1. CrLaSi in P4/nmm: PBEsol volume per atom 20.5 Å^3/atom
2. TiCr2 in Fd-3m, at 4 GPa: PET-OMAD-S (machine-learned potential) volume per atom 12.7 Å^3/atom; vs measured: TiCr2 (P63/mmc) at ambient pressure: volume = 14.05 Å³/atom (diffraction)
3. β-HgS in F-43m: LDA volume per atom 25.1 Å^3/atom; vs measured: volume = 25.05 Å³/atom (diffraction)
4. Zn4CdS4Te in I4/m: SG4 volume per atom 18.0 Å^3/atom
5. InS2Sc4Se in P2/m: HSE06 volume per atom 19.9 Å^3/atom
6. AgO6OsTa in P312, +1% (0001) biaxial strain: r2SCAN volume per atom 12.7 Å^3/atom
7. Cd3MgSTe3 in R3m: r2SCAN volume per atom 32.3 Å^3/atom
8. LaO6Sn2Ta in R-3: r2SCAN volume per atom 15.4 Å^3/atom
9. antipolar orthorhombic HfO2: r2SCAN volume per atom 10.9 Å^3/atom; vs measured: volume = 11.04 Å³/atom (diffraction)
10. Nb7Ta4 in P-1: PET-MAD-S 1.6 (machine-learned potential) volume per atom 18.2 Å^3/atom
11. ZnInGaSe2Te2 in C2: PET-OMat-S (machine-learned potential) volume per atom 30.4 Å^3/atom
12. H4Si in I-43m: rev-vdW-DF2 (remark: doubtful: two programs disagree under rev-vdW-DF2) volume per atom 13.2 Å^3/atom
13. Cu3Au-type InSc3: SCAN volume per atom 22.9 Å^3/atom; vs measured: InSc3 (P63/mmc): volume = 23.13 Å³/atom (diffraction)
14. antiperovskite Ca3SnO in Pm-3m: WC volume per atom 21.8 Å^3/atom; vs measured: volume = 22.59 Å³/atom (diffraction)
15. CuAu-ordered CuInS2 in P-4m2, -0.5% uniaxial strain along [110]: r2SCAN volume per atom 21.2 Å^3/atom; vs measured: unstrained CuInS2 (I-42d): volume = 21.22 Å³/atom (diffraction)
16. AgCaLaSSe2 in Cmcm: GAM volume per atom 27.0 Å^3/atom
17. In2IrLa in Cmcm: PBEsol volume per atom 23.7 Å^3/atom
18. perovskite GaO3Yb: r2SCAN volume per atom 10.8 Å^3/atom
19. CsS2Sc in P63/mmc: SevenNet-l3i5 (machine-learned potential) volume per atom 26.1 Å^3/atom
20. mu-Nb7Ni6, uniaxially strained by +1% along [1-100]: PET-OMAD-S (machine-learned potential) volume per atom 14.1 Å^3/atom
21. Fe7Mn3 in P3m1: PET-OMat-S (machine-learned potential) volume per atom 10.2 Å^3/atom
22. Nb10V in C2/m: HSE06 volume per atom 17.5 Å^3/atom
23. cubic LaO3Ti: PBEsol volume per atom 11.9 Å^3/atom; vs measured: volume = 12.05 Å³/atom (diffraction)
24. C3Hf2OSn2 in R-3m, under an applied pressure of 15 GPa: PET-OMAD-S (machine-learned potential) volume per atom 12.0 Å^3/atom
25. CoMnNi2Pd2 in P2/m: HSE06 (remark: doubtful) volume per atom 13.6 Å^3/atom
26. S7Sb2 in P-1: PET-MAD-S 1.6+D3(BJ) (machine-learned potential) volume per atom 26.1 Å^3/atom
27. NiS6Ti3 in R-3: PET-MAD-S 1.6 (machine-learned potential) volume per atom 16.9 Å^3/atom; vs measured: volume = 16.95 Å³/atom (diffraction)
28. Co10MoNb in R-3: SevenNet-l3i5 (machine-learned potential) volume per atom 11.7 Å^3/atom
29. Al5BNP3As2 in Pm, -1% biaxial strain in the (100) plane: PBEsol volume per atom 17.4 Å^3/atom
30. HNaSe in P21/m: PET-OMAD-S (machine-learned potential) volume per atom 18.7 Å^3/atom
31. VNO2F6 in Cmmm, at 2 GPa: LDA volume per atom 10.1 Å^3/atom
32. Mg2PbS3 in P-3m1: B3PW91 volume per atom 20.6 Å^3/atom